Computed values

Formula, Space group, System, Functional, Result, experiment
trigonal V4Se3Te5, "P3m1, No. 156", -, rev-vdW-DF2, crystallographic density D_x 6.396 g/cm^3; mean distance to the closest neighbouring atom 2.598 Å; a-axis length 3.482 Å; c-axis length 26.66 Å; average of the 6 shortest interatomic distances from the V site 2.627 Å, -
antiperovskite La3InN, "Pm-3m, No. 221", at 1 GPa, r2SCAN meta-GGA, V/N 26.7 Å³ per atom, La3InN (Pm-3m) at ambient pressure: volume 26.96 Å³/atom (diffraction)